Simulation summary

| Formula | Space group | Method | Heat of formation [eV per atom] | observed |
|---|---|---|---|---|
| PbSb2S4 | R-3m | r²SCAN | -0.34 | - |
| Cs2Hg3PbBi4 | P4mm | r2SCAN+rVV10 | -0.22 | - |
| alpha-GeTe | R3m | optB86b-vdW | -0.10 | formation enthalpy -33.5 kJ/mol |
| Sr3Be2P2F4 | I4/mmm | r²SCAN | -2.69 | - |
| BiSI | C2/m | rev-vdW-DF2 | -0.43 | BiSI (Pnma): formation enthalpy -121.7 kJ/mol (powder, 298 K, EMF of concentration cells) |
| AgPF6 | R-3 | r2SCAN+rVV10 | -2.48 | - |
| CaCo2Ge2 | I4/mmm | GGA-PBE | -0.47 | - |
| CaNiAsH2 | P-6m2 | r²SCAN | -0.55 | - |
| Ag2CdI4 | I-4 | r²SCAN | -0.49 | - |
| LaNbN2S | P4mm | GGA-PBE | -1.37 | - |
| Sr2GaSbO6 | R-3 | HSE | -2.28 | - |
| Ac2O3 | P-3m1 | HSE | -3.41 | - |
| Li2AgAlB4 | R-3m | r2SCAN+rVV10 | -0.17 | - |
| KBr3 | Pbcn | r2SCAN+rVV10 | -0.99 | - |
| Li2NiSi | R-3m | r²SCAN | -0.38 | - |
| Rb2TeSe2 | Imm2 | r2SCAN+rVV10 | -0.97 | - |
| LiZr2RhIn2 | P4/mmm | GGA-PBEsol | -0.46 | - |
| ZrTi6Nb | R3m | r²SCAN | 0.10 | - |
| HgMo3Se6 | P-6m2 | r2SCAN+rVV10 | -0.67 | - |
| AgC4N3 | P-1 | r2SCAN+D4 | 0.50 | - |
| CsLiBrCl | P4/nmm | r2SCAN+rVV10 | -2.07 | - |
| Ba(OH)I | P2_13 | r²SCAN | -2.07 | - |
| CaZnNI | Pmma | r²SCAN | -0.98 | - |
| Mn2AuZn | Fm-3m | r²SCAN | -0.20 | - |